C4H4Br2O4 (P21/c): theory against experiment

Volume
- calculated, r²SCAN+rVV10: 12.5 Å³/atom
- expt.: 13.29 Å³/atom (173 K, diffraction)